Formula  Symmetry  Case  Theory  Remark  Result  experiment
ordered Cd$_{0.25}$Zn$_{0.5}$Hg$_{0.25}$Se$_{0.25}$Te$_{0.75}$  #8  +1% (001) biaxial strain  Stillinger-Weber (force field)  -  lowest zone-centre optic mode frequency (negative when imaginary) 66.10 cm⁻¹  -
AuSbS$_{2}$  #62  -  LDA  -  volume 22 A^3/atom  -
Mo2Co3Ni  P-6m2  -  PBEsol  doubtful; without LO-TO splitting  ω$_{max}$(Γ) 282 cm⁻¹  -
HfTaNb2C4  Cmmm  -  r2SCAN  -  volume 11 A^3/atom  -
Ca2Cu3  P-3m1  -  PET-MAD-S 1.6 (machine-learned potential)  -  B$_{0}$ 39 GPa  -
LiTiPdGa  #216  -  HSE06  doubtful: it includes the strain energy of another functional's geometry  ΔE$_{f}$ -0.7 eV/atom  -
Ba$_{3}$PtO$_{4}$  #139  +0.5% (001) biaxial strain  BEEF-vdW  -  volume 19 A^3/atom  -
MgZrRuRh  P4mm  -  PBEsol  -  θ$_{D}$ from elastic constants 387.5 K  -
RhAg  #221  -  MACE-MPA-0 (machine-learned potential)  -  ΔE$_{f}$ 0.4 eV/atom  -
Fe$_{3}$Pb  #194  -  MACE-MPA-0 (machine-learned potential)  without LO-TO splitting  ω$_{max}$(Γ) 202 cm⁻¹  -
Rb$_{2}$LiTcO$_{4}$  #82  -  r²SCAN-L  -  volume 17 A^3/atom  -
γ-TaNO  -  -2.4% (001) biaxial strain  r2SCAN  -  a 12.75 angstrom; cell length b 3.764 angstrom; unit-cell parameter c 6.808 angstrom; density ρ 8.976 g cm⁻³; average nearest-neighbor distance ⟨d$_{NN}$⟩ 1.922 angstrom; shortest Ta nearest-neighbour distance 1.887 angstrom  TaNO (C2/m): a = 12.931, b = 3.874, c = 6.698 Å (powder X-ray diffraction, on the paper's own axes)
zincite (ZnO)  -  -  PBEsol  -  lowest zone-centre optic mode frequency (negative when imaginary) 94.81 cm⁻¹; isotropic average of the lattice thermal conductivity tensor at 300 K 47.20 W/m·K; lattice contribution to the thermal conductivity normal to the c axis at 300 K 45.03 W/m·K; c-axis phonon thermal conductivity κ$_{ph}$ at T = 300 K 51.55 W/m·K; isotropic average of the lattice thermal conductivity tensor at 300 K in the absence of isotopic disorder 52.54 W/m·K  thermal conductivity 60 W/(m K) (300 K), thermal conductivity 60 W/(m K) (wurtzite, in the basal plane), thermal conductivity 54 W/(m K) (single crystal, along c, 300 K)
ordered Zr$_{0.25}$Ti$_{0.75}$C  #139  -  GAM  -  volume 11 A^3/atom  -
CaMg$_{2}$AsP  #156  m/n superlattice, m = 1, n = 1  r2SCAN  -  isotropic average of the lattice thermal conductivity tensor at 300 K 6.248 W/m·K; lattice contribution to the thermal conductivity normal to the c axis at 300 K 6.881 W/m·K; c-axis phonon thermal conductivity κ$_{ph}$ at T = 300 K 4.982 W/m·K; isotropic average of the lattice thermal conductivity tensor at 300 K in the absence of isotopic disorder 6.361 W/m·K  -
Y2ZnIn  Fm-3m  +1.5% biaxial strain in the (110) plane, other dimensions held  CHGNet 0.3.0 (machine-learned potential)  without LO-TO splitting  ω$_{max}$(Γ) 86 cm⁻¹  -